According to DFT (PBE), copper cadmium germanium selenide in I-42m, No. 121 has an energy of formation of -0.34 eV/atom. At the optB88-vdW level, CaHgBiF in P4/nmm, No. 129 shows a volume of 22.7 Å³/atom. At the DFT-LDA level, fluorite-type nickel disilicide (-1.6% biaxial strain in the (110) plane) shows a density of 5.062 g/cm³, a mean distance to the nearest neighbour of 2.291 Å, a shortest distance from Si to its first shell of neighbours of 2.291 Å and a longest distance from Si to its first shell of neighbours of 2.319 Å. Experiment gives unstrained NiSi2 (Fm-3m) a density of 4.83 g/cm³. According to PBE+D3(BJ), GeSSe in P3m1, No. 156 (+1% uniaxial strain along [11-20]) has a density of states within about 0.2 eV of the Fermi level of 0.211 states/eV per atom, an energy relative to the unstrained cell of 0.573 meV/atom and a uniaxial stress, positive in tension of 0.914 GPa. At the MACE-MPA-0 (machine-learned potential) level, Pb2HfSnO6 in P4mm, No. 99 (P4mm order with 33% unlike pairs) shows a volume of 14.4 Å³/atom. According to r2SCAN meta-GGA, BaPbFeBiO6 in F-43m (spins ferromagnetic) (remark: doubtful: it includes the strain energy of another functional's geometry) has an energy of formation of -1.64 eV/atom. At the revTPSS level, distrontium cuprate in Immm, No. 71 (+0.75% uniaxial strain along [010]) shows a theoretical band gap of 0.00 eV. As measured, unstrained Sr2CuO3 (single-chain cuprate, Immm) has a band gap of 1.5 eV. At the DFT (PBE) level, CsSnClI2 in P4/mmm, No. 123 shows a theoretical smallest direct gap of 0.495 eV.